Computed values

CsCl-type FeAl by DFT-r2SCAN → mean density of states in a window of roughly ±0.2 eV centred on E_F 1.031 states/eV per atom, average Fermi velocity 3.193 10⁵ m/s, spin polarisation near the Fermi level -81.66 %, largest on-site spin moment 0.867 Bohr magnetons [experiment: ordered moment 0 μB (for Fe)]
orthorhombic potassium scandium vanadium fluoride (KScV2F10) [#51] by DFT-r2SCAN → net spin moment 0.00 μB per atom
triclinic intermetallic Co2CuPtAl4 [#1], +0.8% uniaxial strain along [001] by PET-OMAD-S (machine-learned potential) → volume 12.8 A^3/atom
colquiriite-type LiCaCrF6, +2.25% shear strain between [1-100] and [0001] by DFT-PBEsol → mean NN distance 1.954 Å, shortest Li–neighbor distance in the first coordination shell 2.003 Å, first-shell Li bond distance (max.) 2.031 Å
HfNb3N4 [Imm2], +3% biaxial strain in the (100) plane, other dimensions held by DFT-r2SCAN → mean NN distance 2.247 Å, shortest Hf–neighbor distance in the first coordination shell 2.279 Å, first-shell Hf bond distance (max.) 2.302 Å
hexagonal ordered W0.5Mo0.5SSe [#187], +1.5% biaxial strain in the (0001) plane by PBE+D3(BJ) → volume 19.0 A^3/atom
monoclinic GaAl6SbAs6 [#8] by DFT-r2SCAN → density 4.013 g/cm^3, mean NN distance 2.470 Å, unit-cell edge length a 13.47 Å, cell length b 4.065 Å, cell length c 12.19 Å, lattice angle β of the conventional cell 95.73 degrees
HgZn5S6 [P3m1] by LDA (VWN) → hole effective mass (harmonic mean over directions) 0.464 m_e